First-principles data

* strontium monofluorophosphate (SrPO3F) (P21/c): DFT-r2SCAN atomic volume 14 Å3/atom
* ordered Ge0.25Si0.75O2 (C2): DFT-r2SCAN atomic volume 14 Å3/atom
* ordered Na0.5Li2.5As (R-3m): DFT-r2SCAN atomic volume 15 Å3/atom
* LiYGe (lithium yttrium germanide) (Pnma): DFT-r2SCAN atomic volume 20 Å3/atom
* Ba2CdWO6 (barium cadmium tungsten oxide) (I4/m): DFT-HSE06 atomic volume 15 Å3/atom
* Ba2H3Cl (P-3m1): DFT-r2SCAN atomic volume 21 Å3/atom
* Al2YSbS6 (Pm): r2SCAN+rVV10 atomic volume 24 Å3/atom
* Li8ZrO6 (lithium zirconium oxide) (R-3): DFT-HSE06 atomic volume 9 Å3/atom
* strontium monoxide (SrO) (P63/mmc): DFT-r2SCAN atomic volume 20 Å3/atom [measured: SrO (Fm-3m): volume 17.01 Å³/atom (diffraction)]
* Li5OBr3 (P4/mmm): DFT-r2SCAN atomic volume 17 Å3/atom
* CaMgTi2O6 (calcium magnesium titanium oxide) (R3): DFT-r2SCAN atomic volume 11 Å3/atom
* MoB4 (P63/mmc): DFT-r2SCAN atomic volume 8 Å3/atom
* LiNi3O4 (lithium nickel oxide) (Pm-3m): DFT-r2SCAN atomic volume 8 Å3/atom
* AuPbBi (I4mm): DFT-r2SCAN atomic volume 27 Å3/atom
* Li2SrNF (Cmcm): r2SCAN+rVV10 atomic volume 14 Å3/atom
* Nb-Ni-Tl compound NbNiTl (F-43m): DFT-r2SCAN atomic volume 18 Å3/atom
* WB2O6 (Cm): r2SCAN+rVV10 atomic volume 12 Å3/atom
* Zr5AlSb3 (zirconium aluminum antimonide) (P63/mcm): DFT-r2SCAN atomic volume 21 Å3/atom
* Ho2CrO6 (C2/c): DFT-r2SCAN atomic volume 12 Å3/atom
* tetratantalum hafnium pentacarbide (HfTa4C5) (I4/mmm): DFT-r2SCAN atomic volume 11 Å3/atom
* TiW2NiB3 (titanium tungsten nickel boride) (C2/m): r2SCAN+rVV10 atomic volume 10 Å3/atom
* Ga2ZnAs2PH3S (Cmc21): DFT-HSE06 atomic volume 19 Å3/atom
* As4OS4 (C2/c): r2SCAN+rVV10 atomic volume 25 Å3/atom
* NaTiO(PO4) (Cc): DFT-PBEsol atomic volume 11 Å3/atom